DFT results

triclinic Bi3SbSTe5 (P1) was studied in r2SCAN+D3(BJ), where its cell volume per atom equals 33.1 A^3/atom.

Within DFT (PBEsol), orthorhombic Co2NiSi6 (Cmcm) is found to have a cell volume per atom of 12.6 A^3/atom.

tetragonal PbHg3SeTe3 (P4/mmm) (P = 1.5 GPa) was studied in PET-OMAD-S (machine-learned potential), where its cell volume per atom equals 26.8 A^3/atom.

Within rigid-ion Morse (force field), BaSrTi2O6 (P4/mmm) (-2.4% uniaxial strain along [110]) is found to have a cell volume per atom of 12.3 A^3/atom.

Within PET-MAD-S 1.6 (machine-learned potential), CsCl-type AgLa (Pm-3m) (-1% biaxial strain in the (001) plane) is found to have a cell volume per atom of 27.3 A^3/atom. As measured, unstrained AgLa (Pm-3m) has a volume of 26.58 Å³/atom (diffraction).

Within DFT (PBE), cubic HfO2 (Fm-3m) (P = 4 GPa) is found to have a cell volume per atom of 10.7 A^3/atom. Experiment gives HfO2 (Fm-3m) at ambient pressure a volume of 11.15 Å³/atom (diffraction).

Within DFT (PBEsol), orthorhombic GeWO5 (Amm2) is found to have a cell volume per atom of 12.4 A^3/atom.

orthorhombic HfTi2O6 (C222) was studied in DFT (PBEsol), where its cell volume per atom equals 20.9 A^3/atom.